First-principles data

According to DFT-r2SCAN, Zr substituting for Sc in Sc2Fe3Al in P63/mmc (1 in 12) has a substitution energy of -0.14 eV.
In the lab, bulk PbS0.5Se0.5 (alloy, Fm-3m) shows a band gap of 0.33 eV (300 K). According to HISS+SOC, the (110) face of ordered PbS0.5Se0.5 in I4_1/amd (4.2 Å film) has a calculated band gap of 2.11 eV.
According to DFT (LDA), CaNiCN in P4/nmm has a density of states within about 0.4 eV of the Fermi level of 0.306 states/eV per atom.
According to r²SCAN+rVV10, HfSnS4 in Pmc2_1 has a calculated smallest direct gap of 1.324 eV.
According to DFT (LDA), the point defect Zn_Ga in YGaAl2N4 in Pm (1 in 4) (remark: doubtful: it includes the strain energy of another functional's geometry) has a substitution energy of 2.23 eV.
According to DFT-r2SCAN, the (110) face of CrB-type YGe (15.8 Å film) has a work function of 2.31 eV.
At the DFT-HSE06 level, the point defect Au_Pt (next to 12 Pt) in Ru2Pt3 in R-3m (1 in 21) (remark: doubtful: it includes the strain energy of another functional's geometry) shows a substitution energy of 0.38 eV.
According to BEEF-vdW, ordered Ba0.25Ca0.75ZnSn in Cm (remark: doubtful: it includes the strain energy of another functional's geometry) has a formation energy of -0.46 eV per atom.